DFT results

Formula	Space group	System	Method	Remark	Result	measured
Pt2S2SeTe (0 1 0)	Cm, No. 8	7.5 Å film	r²SCAN	doubtful: it includes the strain energy of another functional's geometry	specific surface energy 1.06 J/m2	-
NbCrC2	-	slab cut parallel to the (11-20) plane, about 7 Å thick (on the ordered crystal's own axes), with Al for the outermost Cr	GGA-PBE	doubtful	vacuum work function 3.87 eV	-
orthorhombic NiGe	Pnma, No. 62	Fe atom occupying a Ni lattice site (Fe_Ni), 25% Fe	GGA-PBEsol	-	D(E) averaged from about 0.4 eV below to about 0.4 eV above EF 0.379 states/eV per atom; spin polarisation in the vicinity of the Fermi level -10.66 %; total magnetic moment per cell 0.765 Bohr magnetons; largest local spin magnetic moment μ_spin 0.834 Bohr magnetons	-
AlAs	Cmc21	-	PET-OMat-S (machine-learned potential)	-	mean atomic volume 23.6 Å^3/atom	AlAs (F-43m): volume = 22.67 Å³/atom (diffraction)
tetragonal Nb4N3 (1 0 0)	-	10.9 Å film	GGA-PBEsol	-	specific surface energy 1.85 J/m2	-
Zr3Si3N8	R3, No. 146	neutral interstitial N (N_i), 28-atom cell	GGA-PBEsol	-	theoretical largest spacing between adjacent energy levels near the Fermi level 2.564 eV; theoretical E_LUMO − E_HOMO 0.000 eV	-
ordered Ge1.5Si1.5N4	R3, No. 146	S atom occupying a N lattice site (S_N) (next to 2 Ge and 1 Si), 1 in 16	GGA-PBE	doubtful	ΔE_sub 3.60 eV	-
ZrSSe	-	neutral Se vacancy defect (Vac_Se) in a sheet, 36-atom cell	r²SCAN	-	out-of-plane distance between the outermost atoms 3.455 Å; average outward displacement of the defect's nearest neighbors 0.408 Å; largest host-atom relaxation distance 0.411 Å	-
MgZnO2	P-6m2	(11-20) surface, 5.3 Å film	MACE-MPA-0 (machine-learned potential)	-	specific surface energy 1.06 J/m2	-
Hf2TiC3	Immm	(001) surface, 14.3 Å film	GGA-PBEsol	-	vacuum work function 3.54 eV	-
KMo3Te3	P63/m	W substituting for Mo, 8.33% W	HSE	-	theoretical largest spacing between adjacent energy levels near the Fermi level 0.344 eV; theoretical E_LUMO − E_HOMO 0.344 eV	-
Cd3HgSe3S	Pm	-	GGA-PBE	-	density 5.792 g/cm³; nearest-neighbor distance averaged over all atoms 2.627 Å; a-axis lattice constant 7.088 Å; cell length b 4.341 Å; cell length c 7.517 Å; β (conventional cell) 90.03 degrees	-
CaI2 (0 0 1)	Pnnm, No. 58	9.1 Å film	PBEsol+D3(BJ)	-	conduction band minimum below the vacuum level 2.44 eV	-
Ga3As2N	Cmc21	-	PW91	-	mean atomic volume 19.1 Å^3/atom	-
hexagonal Na3Bi	P63/mmc	(0001) surface, 9.6 Å film	LDA	-	conduction band minimum below the vacuum level 2.85 eV	-
TaNa2O3	C2/m, No. 12	Ca atom occupying a Na lattice site (Ca_Na) (site 2 of 3), 1 in 12	GGA-PBEsol	doubtful: the moment doesn't fit the electron count, so bands are partly filled on this k-mesh	total magnetic moment per cell 0.801 Bohr magnetons; largest local spin magnetic moment μ_spin 0.052 Bohr magnetons	-
Bi2Pt (1 0 0)	I4/mmm, No. 139	8.5 Å film	PET-MAD-S 1.6 (machine-learned potential)	-	specific surface energy 0.55 J/m2	-
SiGe5C6	P31m, No. 157	-	HSE	-	theoretical direct band gap 1.278 eV	-
ordered CdS0.625Se0.375	P3m1, No. 156	Al atom occupying a Cd lattice site (Al_Cd) (site 7 of 8), 12.5% Al	r²SCAN	-	a-axis lattice constant 4.232 Å; cell length c 27.16 Å; mean distance between the dopant and its 4 nearest neighbours 2.502 Å; lattice volume change on a per-atom basis -1.156 %	-
Pb2Pd (1 0 1)	I4/mcm, No. 140	6.8 Å film	GGA-PBE	-	D(E) averaged from about 0.2 eV below to about 0.2 eV above EF 0.781 states/eV per atom	-
ordered In0.6Ga0.4As	Cm, No. 8	neutral In vacancy defect (Vac_In) (site 1 of 2), 30-atom cell, from the pure elements	r²SCAN	-	defect formation enthalpy ΔHf 3.68 eV	-
InTlLi5	R3m, No. 160	Sn atom occupying a Tl lattice site (Sn_Tl), 1 in 4	MACE-MPA-0 (machine-learned potential)	-	ΔE_sub -0.61 eV	-
beta-Ge3N4	P63/m	-	r²SCAN	doubtful: it includes the strain energy of another functional's geometry	E_f -0.17 eV per atom	Ge3N4 (phase not stated): formation enthalpy = -15.1 kcal/mol (298 K)
CuAl (11-20)	P-6m2, No. 187	8.4 Å film	GGA-PBEsol	doubtful: it includes the strain energy of another functional's geometry	specific surface energy 1.26 J/m2	-